formula; space group; case; functional; remark; result; measured
V2Pd2GeSi3; Pm, No. 6; -; DFT (PBE); -; volume 15 Å³/atom; -
Sn6Ni2Co; Immm, No. 71; -; DFT (PBE); -; density of states within about 0.2 eV of the Fermi level 0.396 states/eV per atom; -
Mn2IrBa3O9; R3m, No. 160; -4.5% biaxial (0001) strain at constant perpendicular cell length; DFT (PBEsol); doubtful; "density of states within about 0.4 eV of the Fermi level 0.296 states/eV per atom; spin polarisation near the Fermi level -37.58 %"; -
rock-salt bismuth monoselenide; -; -; PBE+D4; -; "density of states within about 0.2 eV of the Fermi level 0.727 states/eV per atom; mean Fermi velocity 9.832 10⁵ m/s"; -
CaH4CdO4; -; sheet; r2SCAN meta-GGA; -; ionization energy 4.9 eV; -
Sn4CdMgO6; P3m1, No. 156; -; DFT (PBE); -; density of states within about 0.4 eV of the Fermi level 0.201 states/eV per atom; -
WTaCN; P-6, No. 174; -; r2SCAN meta-GGA; -; density of states within about 0.4 eV of the Fermi level 0.144 states/eV per atom; -
Sr2CaGa3Sn3H3; R3; -; r2SCAN meta-GGA; -; theoretical smallest direct gap 0.897 eV; -
Ni2CaSiO6; Cc, No. 9; -; r2SCAN meta-GGA; -; largest spin moment on one atom 1.720 μB; -
CuZr5Sb3; P63/mcm, No. 193; -; DFT (PBEsol); -; density of states within about 0.4 eV of the Fermi level 0.623 states/eV per atom; -
LiNbO3-type manganese metastannate; -; -; DFT (PBEsol); not the ground state; energy of formation -1.6 eV/atom; -
WSSe; P-3m1, No. 164; -; GW (G₀W₀@PBE); doubtful; theoretical band gap 1.3 eV; WSSe (P3m1): optical gap 1.89 eV (film, 1 layer, 4 K, reflectance contrast and photoluminescence)
ZnCd3S4; Pm, No. 6; +0.5% isotropic strain within the (001) plane; DFT (PBE); -; hole mass (harmonic mean over directions) 0.341 m_e; -
Ag3Cu3NAs; Pmmm; -; PET-OMAD-S (machine-learned potential); -; energy of formation 0.7 eV/atom; -
Hf3Bi2S3; P-62m; -; PET-OMAD-S (machine-learned potential); -; energy of formation -0.9 eV/atom; -
TaBiCs4Cl12; R-3m, No. 166; +0.5% isotropic strain within the (0001) plane; r²SCAN+D3(BJ)-ATM; doubtful: the result may have an error that comes from the set-up or the analysis; mean electron mass 4.07 m_e; -